[PET-OMat-S (machine-learned potential)] tetragonal TaNbRu2 (P4mm), (110) biaxial strain, ε = +1.5%: total energy per atom referenced to zero strain = 6.073 meV/atom, ⟨σ∥⟩ (tension positive) = 3.911 GPa
[revTPSS] B1 aluminum nitride, under uniaxial strain of +2% in the [111] direction: lowest optical phonon frequency at Γ (imaginary shown as negative) = 430.4 cm^-1
[revPBE] orthorhombic Ga3AlP2As2 (Amm2): heat of formation = -0.42 eV/atom
[r2SCAN meta-GGA] orthorhombic TaMoIrCo5 (Amm2) (remark: doubtful): D(E) averaged from about 0.2 eV below to about 0.2 eV above EF = 0.546 states/eV per atom, spin polarisation near the Fermi level = -15.35 %, maximum local spin moment = 1.137 μ_B
[DFT (PBEsol)] orthorhombic MgCuZn (Imma): D(E) averaged from about 0.2 eV below to about 0.2 eV above EF = 0.240 states/eV per atom
[DFT (PBE)] cubic Ca6SnPbO2 (Fm-3m): cell length a = 9.726 Å, D_calc = 4.320 g/cm^3, mean NN distance = 2.633 Å
[MEAM (force field)] MnCoNi6 (C2/m): bulk modulus B = 188 GPa
[DFT (PBEsol)] trigonal Mg3Zn2CdSe6 (P31m): C13 = 36.74 GPa, C33 = 87.77 GPa, C44 = 14.73 GPa, Poisson's ratio (Hill) = 0.352, longitudinal wave velocity of the polycrystalline aggregate = 4.208 km/s, shear sound speed (polycrystalline) = 2.012 km/s
[DFT (PBE)] tetragonal PZT 50/50 (I4mm) (remark: doubtful: it includes the strain energy of another functional's geometry): heat of formation = -2.35 eV/atom
[r2SCAN meta-GGA] hexagonal rhenium trioxide (P6_322): heat of formation = -1.68 eV/atom [measured: ReO3 (cubic, Pm-3m): formation enthalpy = -610.9 kJ/mol (298 K)]
[SevenNet-l3i5 (machine-learned potential)] orthorhombic RbNbS3 (Amm2): lowest optical phonon frequency at Γ (imaginary shown as negative) = 59.87 cm^-1
[DFT (PBEsol)] RuCo7 (Cmm2): net magnetization = 1.31 μ_B/atom
[MACE-MPA-0 (machine-learned potential)] orthorhombic RuWO5 (Amm2), applied [010]–[001] shear of +2.25%: total energy per atom referenced to zero strain = 0.437 meV/atom, shearing stress (τ) = 0.439 GPa
[DFT (PBE)] rhombohedral hafnium silicate (R-3m), (0001) biaxial strain, ε = +1.5%: calculated band-gap energy = 4.70 eV [measured: unstrained HfSiO4 (amorphous): band gap = 6.0 eV]
[DFT (PBE)] monoclinic Sn2GeSi7 (Cm): shortest bond length from Si to its first coordination sphere = 2.371 Å, maximum first-shell Si–neighbour separation r_max = 2.620 Å
[DFT (PBEsol)] tetragonal tantala (I4/mmm): volume per atom = 18.5 Å3/atom [measured: Ta2O5 (Pmmm): volume = 12.73 Å³/atom (diffraction)]
[r2SCAN meta-GGA] La7Ni3 (P63mc): volume per atom = 28.4 Å3/atom [measured: volume = 28.83 Å³/atom (diffraction)]
[PET-MAD-S 1.6 (machine-learned potential)] AuAlSb4O12 (P2/m), +1.6% biaxial strain in the (010) plane: total energy per atom referenced to zero strain = 3.184 meV/atom, ⟨σ∥⟩ (tension positive) = 2.646 GPa
[DFT (PBE)] rhombohedral LaGaO3 (R-3c), +0.75% uniaxial strain along [0001]: me* = 0.47 m_0
[HSE06@PBE] ZrMo2O8 (P-3m1), -0.75% biaxial strain in the (0001) plane: calculated smallest direct gap = 4.984 eV
[DFT-LDA] tetragonal MgZnO2 (P4/mmm), under uniaxial strain of +1% in the [100] direction (remark: doubtful): directionally averaged hole effective mass (harmonic mean) = 0.733 m_0
[BLYP] hexagonal Sc2InGaO6 (P-6m2): me* = 0.41 m_0
[DFT (PBEsol)] zirconium nitride chloride, isolated sheet, uniaxial strain of +1.5% in the sheet plane, transverse to the shortest primitive vector, no Poisson relaxation: ionization potential = 6.70 eV
[DFT (PBEsol)] orthorhombic TaTiSi2 (Cmmm) (remark: without LO-TO splitting): ω_max(Γ) = 381 cm^-1
[DFT (PBE)] rhombohedral AgSn2 (R-3m): heat of formation = 0.08 eV/atom
[DFT (PBE)] rhombohedral ScVC2 (R-3m), (10-10) biaxial strain, ε = -1.2%: D(E) averaged from about 0.2 eV below to about 0.2 eV above EF = 0.215 states/eV per atom, Fermi velocity averaged over the Fermi surface = 4.100 10⁵ m/s, total energy per atom referenced to zero strain = 4.818 meV/atom, ⟨σ∥⟩ (tension positive) = -5.947 GPa
[DFT (PBE)] orthorhombic TaSbS5 (Cmcm): calculated band-gap energy = 0.00 eV
[SevenNet-l3i5 (machine-learned potential)] monoclinic SrNb2C2 (P2/m): bulk modulus B = 99 GPa
[DFT (PBEsol)] anti-ThCr2Si2-type Er2BiO2 (I4/mmm): net magnetization = 1.13 μ_B/atom
[PW91] cubic zirconium silicate (F-43m) (remark: doubtful): directionally averaged hole effective mass (harmonic mean) = 2.041 m_0
[PET-OMat-S (machine-learned potential)] trigonal TaMo2N3 (P-3m1), 6 GPa: volume per atom = 10.2 Å3/atom
[WC] orthorhombic HfWTi2O8 (Imm2) (remark: doubtful: the average over energy may be far from the value at the Fermi level itself, and can even change the other way): D(E) averaged from about 0.4 eV below to about 0.4 eV above EF = 0.460 states/eV per atom, spin polarisation near the Fermi level = 35.10 %